Simulation summary

Crystal & Symmetry & Case & Functional & Remark & Result & measured \\
\hline
Tl3SbSe3 & R3m & - & r²SCAN & - & E_form -0.43 eV per atom & - \\
Ga6N3PAs2 & P31m & - & PET-OMAD-S (machine-learned potential) & - & E_form -0.15 eV per atom & - \\
ordered ZnS0.5Se0.5 & P3m1 & - & r²SCAN & - & directionally averaged lattice thermal conductivity κ_L at room temperature 16.86 W/m·K; lattice thermal conductivity κ_⊥ (normal to c) at room temperature 17.50 W/m·K; lattice thermal conductivity κ_L along c at room temperature 15.58 W/m·K; average lattice thermal conductivity of the isotopically pure crystal at room temperature 17.76 W/m·K & - \\
ordered YGa0.5Al0.5 & Fm-3m & - & PBEsol & - & c44 63.39 GPa; VRH Poisson's ratio 0.280; longitudinal sound speed in the polycrystalline material 4.791 km/s; polycrystalline transverse sound velocity 2.649 km/s; Debye temperature Θ_D from the average sound velocity 312.2 K & - \\
MnNi7 & Fm-3m & -0.75% biaxial strain in the (001) plane & r²SCAN & - & density ρ 8.982 g/cm³; avg. NN distance r_NN 2.465 angstrom; minimum distance from Mn to its nearest neighbors 2.465 angstrom; longest center-to-vertex distance in the Mn coordination polyhedron 2.485 angstrom; out-of-plane strain normal to (001) 0.857 % & - \\
CuNb2Sb3 & P-4m2 & -1.5% uniaxial strain along [001] & r²SCAN & - & volume 19.7 Å³ per atom & - \\
Al2In & C2/m & - & PBEsol & - & lowest zone-center optical phonon frequency (negative if imaginary) 76.06 cm⁻¹ & - \\
Mg2Cd5Te7 & R3m & - & r2SCAN+SOC & doubtful: it includes the strain energy of another functional's geometry & E_form -0.70 eV per atom & - \\
Ba2IrZnO6 & Fm-3m & at 12 GPa & r²SCAN & not the ground state & maximum local spin moment 1.286 Bohr magnetons & - \\
BeZn4S4Te & R3m & -3.6% uniaxial strain along [11-20] & HISS & - & computed smallest direct gap 1.239 eV; ΔE vs. the undeformed cell 8.383 meV per atom; axial stress under uniaxial loading (tensile positive) -3.764 GPa & - \\
Ta2NbN3 & Ima2 & - & PET-OMat-S (machine-learned potential) & - & K_0 301 GPa & - \\
MnAl5 & P-62m & - & LDA & - & K_0 126 GPa & - \\
RuPtO4 & Cmmm & -1.2% biaxial strain in the (001) plane & r2SCAN+SOC & - & volume 10.5 Å³ per atom & - \\
RbCl & R3m & - & LDA & - & volume 32.3 Å³ per atom & RbCl (Fm-3m): volume 35.63 Å³/atom (diffraction) \\
Rb2CaSnO4 & P2/m & - & r²SCAN & - & mean electronic dielectric constant ε_∞ 3.472; zero-frequency electronic refractive index (directional average) 1.863 & - \\
Ba2CoAuN & P4/mmm & at 1.5 GPa & PBEsol & - & lowest zone-center optical phonon frequency (negative if imaginary) 29.75 cm⁻¹ & - \\
SiTeS & Ima2 & - & LDA & - & directionally averaged hole effective mass (harmonic mean) 0.785 m0; max. Γ phonon freq. (computed cell) 549.4 cm⁻¹ & - \\
LiIrTe2 & P63/mmc & - & vdW-DF3-opt2 & doubtful: the gap is so narrow that the bands may be inverted & CBM effective mass 0.47 m0 & - \\
MoIn2SbO8 & Cmmm & - & r²SCAN & not the ground state & volume 12.2 Å³ per atom & - \\
YAgS2 & C2 & - & r²SCAN & - & cell length a 6.832 angstrom; b-axis length 4.067 angstrom; c-axis length 6.502 angstrom; density ρ 4.881 g/cm³; avg. NN distance r_NN 2.649 angstrom; angle between the a and c axes of the conventional cell 100.7 ° & - \\
ordered MgTe0.25Se0.75 & Pm-3m & -2% biaxial strain in the (111) plane & TASK & - & computed bandgap 3.27 eV & - \\
Ta2V2CN & Imm2 & - & BEEF-vdW & doubtful: it includes the strain energy of another functional's geometry & E_form -0.53 eV per atom & - \\
CuScCl4 & I-4 & - & DSH & - & computed smallest direct gap 6.608 eV & - \\
SnSiGe2 & P3m1 & - & GFN1-xTB (tight binding) & - & volume 25.5 Å³ per atom & - \\
TiVN & P4/nmm & - & r²SCAN & - & DOS near E_F (about ±0.2 eV) 0.449 states/eV per atom; free-carrier plasma energy averaged over all directions 4.832 eV; intraband plasma energy for polarisation parallel to the basal plane 5.233 eV; unscreened plasma frequency along c 3.907 eV; direction-averaged ρλ 11.06 10⁻¹⁶ Ω m²; basal-plane resistivity scaling figure of merit (ρ_0λ) 9.425 10⁻¹⁶ Ω m² & - \\
ordered Ba0.5Ca1.5IrAgN & Fmmm & - & MACE-MPA-0 (machine-learned potential) & - & polycrystalline transverse sound velocity 2.039 km/s; Debye temperature Θ_D from the average sound velocity 243.3 K & - \\
Li2MgTiSe4 & P2/m & - & r²SCAN & without LO-TO splitting & highest-frequency Γ mode without LO–TO splitting 324 cm⁻¹ & - \\
Mg2CdZnSe4 & P-4m2 & -1% biaxial strain in the (110) plane & PBEsol & - & volume 25.5 Å³ per atom & - \\
Zr5Ag & P4/mmm & - & PBEsol & - & K_0 102 GPa & - \\
Cu2CrS4 & P-42m & +2% biaxial strain in the (001) plane & r2SCAN+rVV10 & - & ΔE vs. the undeformed cell 6.244 meV per atom; mean in-plane stress σ_∥ (positive = tensile) 2.438 GPa & - \\
Rb2ZnGeSe4 & I-42m & - & r2SCAN+rVV10 & - & directionally averaged hole effective mass (harmonic mean) 0.656 m0 & - \\
PdCu4Sb & F-43m & at 8 GPa & LDA & - & volume 12.6 Å³ per atom & - \\